DFT results

| Formula | Symmetry | Case | Theory | Remark | Result | experiment |
|---|---|---|---|---|---|---|
| RbMnSb | P4/nmm, no. 129 | - | rev-vdW-DF2 | - | density 4.817 g/cm³; mean distance to the nearest neighbour 3.027 Å; lattice constant a 4.609 Å; lattice constant c 8.511 Å; mean distance from the Sb site to its 4 nearest neighbours 2.749 Å | a = 4.733, c = 8.464 Å (diffraction) |
| Ba2Y2Si2O | I4/mmm, no. 139 | - | r2SCAN meta-GGA | - | density 4.548 g/cm³; mean distance to the nearest neighbour 2.752 Å; lattice constant a 4.691 Å; lattice constant c 17.41 Å; mean distance from the Si site to its 4 nearest neighbours 3.086 Å | - |
| CuAgHgSiSe2Te2 | C2, no. 5 | - | HSE06 hybrid DFT | - | density 6.229 g/cm³; mean distance to the nearest neighbour 2.476 Å; lattice constant a 8.546 Å; lattice constant b 11.72 Å; lattice constant c 6.043 Å; β of the conventional cell 134.3 ° | - |
| AuNaS | Cmcm, no. 63 | - | DFT (PBEsol) | - | density 6.146 g/cm³; mean distance to the nearest neighbour 2.472 Å; lattice constant a 5.508 Å; lattice constant b 7.010 Å; lattice constant c 7.054 Å; mean distance from the Na site to its 3 nearest neighbours 2.846 Å | - |
| Ag2C3S3 | P-1, no. 2 | - | DFT (PBEsol) | - | density 4.226 g/cm³; mean distance to the nearest neighbour 1.789 Å; lattice constant a 4.243 Å; lattice constant b 8.485 Å; lattice constant c 8.627 Å; mean distance from the Ag site to its first shell of neighbours 2.452 Å | - |
| ZrCo6Pb4Si2 | P-6m2, no. 187 | - | DFT (PBEsol) | - | density 11.17 g/cm³; mean distance to the nearest neighbour 2.580 Å; lattice constant a 5.239 Å; lattice constant c 8.316 Å; mean distance from the Pb site to its first shell of neighbours 2.666 Å | - |
| YbRu3B2 | P6/mmm, no. 191 | - | r2SCAN meta-GGA | doubtful: two programs disagree under PBEsol | density 10.70 g/cm³; mean distance to the nearest neighbour 2.293 Å; lattice constant a 5.513 Å; lattice constant c 2.934 Å | a = 5.464 Å (hexagonal CeCo3B2 type) |
| Fe6N | P-31m, no. 162 | - | DFT (PBEsol) | - | density 8.155 g/cm³; mean distance to the nearest neighbour 1.865 Å; lattice constant a 4.424 Å; lattice constant c 4.194 Å; mean distance from the Fe site to its first shell of neighbours 1.865 Å | - |
| Sr3CoN3 | Cmcm, no. 63 | - | r2SCAN meta-GGA | - | density 4.854 g/cm³; mean distance to the nearest neighbour 2.106 Å; lattice constant a 8.871 Å; lattice constant b 10.47 Å; lattice constant c 5.358 Å; mean distance from the Co site to its 3 nearest neighbours 1.814 Å | - |
| ErZrCo2 | Amm2 | - | DFT (PBEsol) | doubtful | density 9.268 g/cm³ | - |
| InGa3As2P2 | Pmm2 | - | r2SCAN meta-GGA | - | density 4.888 g/cm³; mean distance to the nearest neighbour 2.417 Å; lattice constant a 3.991 Å; lattice constant b 8.030 Å; lattice constant c 5.678 Å; mean distance from the P site to its 4 nearest neighbours 2.426 Å | - |
| VMnCoGe | P4mm, no. 99 | - | r2SCAN meta-GGA | - | density 8.445 g/cm³; mean distance to the nearest neighbour 2.446 Å; lattice constant a 2.934 Å; lattice constant c 5.422 Å; mean distance from the Mn site to its 14 nearest neighbours 2.641 Å | - |
| LiZrPdGa | P-43m, no. 215 | - | r2SCAN meta-GGA | - | density 7.187 g/cm³; mean distance to the nearest neighbour 2.708 Å; lattice constant a 6.329 Å; mean distance from the Ga site to its 8 nearest neighbours 2.741 Å | - |
| NbRuMo6 | P4/mmm, no. 123 | - | r2SCAN meta-GGA | - | density 10.17 g/cm³; mean distance to the nearest neighbour 2.732 Å; lattice constant a 4.464 Å; lattice constant c 6.305 Å; mean distance from the Ru site to its 8 nearest neighbours 2.733 Å | - |
| Zr2Ru3Ni | R-3m, no. 166 | - | r2SCAN meta-GGA | - | density 9.598 g/cm³; mean distance to the nearest neighbour 2.675 Å; lattice constant a 5.152 Å; lattice constant c 12.29 Å; mean distance from the Ru site to its 6 nearest neighbours 2.561 Å | - |
| KFe2S2 | I4/mmm, no. 139 | - | r2SCAN meta-GGA | - | density 4.229 g/cm³; mean distance to the nearest neighbour 2.386 Å; lattice constant a 3.645 Å; lattice constant c 12.70 Å; mean distance from the Fe site to its 4 nearest neighbours 2.165 Å | - |
| OsCoSn4 | I422, no. 97 | - | DFT (PBEsol) | - | density 10.78 g/cm³; mean distance to the nearest neighbour 2.752 Å; lattice constant a 6.373 Å; lattice constant c 5.490 Å; mean distance from the Os site to its 10 nearest neighbours 2.754 Å | - |
| Ta7VC4 | Pm, no. 6 | - | r2SCAN meta-GGA | - | density 14.04 g/cm³; mean distance to the nearest neighbour 2.141 Å; lattice constant a 4.894 Å; lattice constant b 3.050 Å; lattice constant c 10.82 Å; β of the conventional cell 90.18 ° | - |
| diamond (C) | - | - | HSE06 hybrid DFT | - | density 3.573 g/cm³; mean distance to the nearest neighbour 1.536 Å; lattice constant a 3.548 Å; shortest distance from C to another atom 1.536 Å | density = 3.5 g/cm³ (diamond, CVD), a = 3.57 Å (diamond, natural diamond) |
| Sr3Mg2Ag2As4 | P-3m1, no. 164 | - | HSE06 hybrid DFT | - | density 4.966 g/cm³; mean distance to the nearest neighbour 2.817 Å; lattice constant a 4.495 Å; lattice constant c 15.80 Å; mean distance from the Ag site to its 3 nearest neighbours 2.595 Å | - |
| VW3N5 | Cm, no. 8 | - | r2SCAN meta-GGA | - | density 11.89 g/cm³; mean distance to the nearest neighbour 2.028 Å; lattice constant a 9.483 Å; lattice constant b 4.062 Å; lattice constant c 6.518 Å; β of the conventional cell 131.6 ° | - |
| TaNbTe | P4mm, no. 99 | - | r2SCAN+D3(BJ) | - | density 10.42 g/cm³; mean distance to the nearest neighbour 2.864 Å; lattice constant a 3.461 Å; lattice constant c 10.68 Å; mean distance from the Te site to its 5 nearest neighbours 2.888 Å | - |
| RbCsAg2Te2 | P-3m1, no. 164 | - | HSE06 hybrid DFT | - | density 5.200 g/cm³; mean distance to the nearest neighbour 3.159 Å; lattice constant a 4.839 Å; lattice constant c 10.85 Å; mean distance from the Cs site to its 12 nearest neighbours 3.972 Å | - |
| Lu3TlC | Pm-3m, no. 221 | - | r2SCAN meta-GGA | - | density 11.41 g/cm³; mean distance to the nearest neighbour 2.578 Å; lattice constant a 4.761 Å; mean distance from the Lu site to its 2 nearest neighbours 2.380 Å | - |
| cubic Mg2Ge | - | +1% uniaxial deformation along [001] | HSE06 hybrid DFT | - | density 3.088 g/cm³; mean distance to the nearest neighbour 2.767 Å; shortest distance from Mg to its first shell of neighbours 2.767 Å; longest distance from Mg to its first shell of neighbours 2.767 Å; mean transverse strain -0.155 % | unstrained Mg2Ge (antifluorite, Fm-3m): density = 3.08 g/cm³ |
| Cs2UO2Cl4 | C2/m, no. 12 | - | DFT (PBEsol) | - | density 4.366 g/cm³; mean distance to the nearest neighbour 2.493 Å; lattice constant a 11.87 Å; lattice constant b 7.606 Å; lattice constant c 5.814 Å; β of the conventional cell 101.0 ° | a = 11.829, b = 7.648, c = 5.781 Å (single crystal, 100 K, single-crystal X-ray diffraction, on the paper's own axes) |
| Ga5AlN3As3 | P3m1, no. 156 | - | r2SCAN meta-GGA | - | density 5.388 g/cm³; mean distance to the nearest neighbour 2.107 Å; lattice constant a 3.584 Å; lattice constant c 17.80 Å; mean distance from the N site to its 4 nearest neighbours 2.083 Å | - |
| Sr3PbTi2O9 | P-3m1, no. 164 | - | r2SCAN meta-GGA | - | density 6.059 g/cm³; mean distance to the nearest neighbour 2.128 Å; lattice constant a 5.669 Å; lattice constant c 6.991 Å; mean distance from the Ti site to its 6 nearest neighbours 1.956 Å | - |
| SiO2 | I4_1/amd, no. 141 | - | DFT (PBEsol) | - | density 3.844 g/cm³; mean distance to the nearest neighbour 1.766 Å; lattice constant a 3.501 Å; lattice constant c 8.471 Å; mean distance from the Si site to its 6 nearest neighbours 1.779 Å | SiO2 (amorphous, fused quartz fiber): density = 2.2 g/cm³ |
| GaAl2B2Sb5 | R3m, no. 160 | R3m site ordering, fraction of unlike pairs = 10% | r2SCAN meta-GGA | - | density 5.052 g/cm³; mean distance to the nearest neighbour 2.453 Å; lattice constant a 4.104 Å; lattice constant c 102.0 Å | - |
| CoPt2Pd5 | I4/mmm, no. 139 | - | r2SCAN meta-GGA | - | density 13.83 g/cm³; mean distance to the nearest neighbour 2.719 Å; lattice constant a 3.865 Å; lattice constant c 15.78 Å; mean distance from the Pd site to its 12 nearest neighbours 2.746 Å | - |
| C9H6FNO3Se | P-1 | - | HSE06+D3 | - | density 1.948 g/cm³; mean distance to the nearest neighbour 1.246 Å; lattice constant c 11.59 Å; mean distance from the Se site to its 4 nearest neighbours 1.701 Å | - |